Na₂AuCoO₄ (Pm), at a pressure of 6 GPa by PBEsol -> net moment 0.00 μB per atom
MnFe₃Co₃ (Fmm2), [010] axis strained uniaxially by -1.2% by MEAM (force field) -> volume 11.5 Å³ per atom
InAlTe₂ (I4/mcm), initial symmetry C2/c by r2SCAN -> calculated band gap 0.16 eV
C2H8CdI2N4Se2 (P21/c) by DD-RSH-CAM -> calculated smallest direct gap 5.279 eV
Y₂IrPd₃ (R3̄m), at a pressure of 4 GPa by PBEsol -> density of states within about 0.2 eV of the Fermi level 0.746 states/eV per atom
Sr₃Pb₅O₈ (I4mm) by HSE06 (remark: doubtful) -> hole mass (harmonic mean over directions) 1.813 m_e
MgCd₄Zn₂Te₇ (Imm2), [100] axis strained uniaxially by -2% by PBEsol -> calculated band gap 0.85 eV
RhPt4Ag3 (P3m1) by PBEsol -> density 16.30 g/cm³, mean distance to the nearest neighbour 2.744 Å, lattice constant a 2.755 Å, lattice constant c 18.70 Å, mean distance from the Rh site to its 12 nearest neighbours 2.761 Å
MoP2 (Pa-3) by r2SCAN -> density 4.811 g/cm³, mean distance to the nearest neighbour 2.297 Å, lattice constant a 6.018 Å, shortest distance from Mo to another atom 2.542 Å
scheelite-type CaMoO₄ (I4₁/a) by r2SCAN -> volume 13.0 Å³ per atom [experiment: volume 12.99 Å³/atom (298 K, diffraction)]
V₂CoNi₂Si₄ (P3m1) by r2SCAN -> volume 13.3 Å³ per atom
Ga₂Al₂NAs₃ (P4̄m2) by N12-SX -> calculated band gap 1.29 eV
Pd3Al (Pm-3m), on the lattice of Pd3Sn by PET-OMAD-S (machine-learned potential) -> shear modulus (Hill average) 32.32 GPa, Young's modulus (Hill average) 88.72 GPa, elastic constant C11 136.9 GPa, elastic constant C12 105.7 GPa, elastic constant C44 52.37 GPa, Poisson's ratio (Hill average) 0.373
CrSeS (P3m1) by r²SCAN+rVV10 -> bulk modulus 49 GPa
cubic Ag₃PO₄, +1.5% equibiaxial strain in (001) by HSE06 -> onset of strong absorption (10 per μm) 5.128 eV, reflectance at 589 nm 8.621 %, refractive index at 589 nm 1.831, extinction coefficient at 589 nm 0.009, refractive index at 193 nm 2.154, extinction coefficient at 193 nm 0.463 [experiment: unstrained Ag3PO4 (P-43n): refractive index 1.975 (powder, at 589 nm, grain immersion in index oils)]
PbMgSeTe (Pmn2₁) by PET-OMat-S (machine-learned potential) -> volume 31.9 Å³ per atom
WSbS₅ (C2/c) by r2SCAN -> density 4.754 g/cm³, mean distance to the nearest neighbour 2.385 Å, lattice constant a 6.910 Å, lattice constant b 11.53 Å, lattice constant c 8.842 Å, β of the conventional cell 112.5 °
Zr2Sn (Pnma) by PET-MAD-S 1.6 (machine-learned potential) -> volume 22.4 Å³ per atom
Cd₃GeS₃Te (Amm2), -4.5% equibiaxial strain in (001) by HSE06 -> mean electron mass 0.34 electron masses
La₅AgS₈ (I4̄), +1.6% equibiaxial strain in (100) by PBEsol -> energy relative to the unstrained cell 3.793 meV/atom, mean in-plane stress, positive in tension 1.842 GPa
CoNi₂Li (P4/mmm) by PBEsol -> volume 10.9 Å³ per atom
In4Al3As4Sb3 (R3m) by PET-OMAD-S (machine-learned potential) -> elastic constant C44 20.44 GPa, Poisson's ratio (Hill average) 0.303, Vickers hardness (empirical estimate) 3.512 GPa, longitudinal speed of sound in a polycrystal 4.046 km/s, transverse speed of sound in a polycrystal 2.152 km/s, elastic Debye temperature 234.5 K
FePd3 (Pmmn), spins 90° spiral by WC -> largest spin moment on one atom 3.284 μB, energy relative to the parallel start 99.19 meV per Fe atom [experiment: FePd3 (Cu3Au type, Pm-3m): ordered moment 2.7 μB (for Fe)]
Ti2FeIr2CuGa2 (P-4m2), -1% biaxial strain in the (001) plane by BEEF-vdW -> net moment 0.15 μB per atom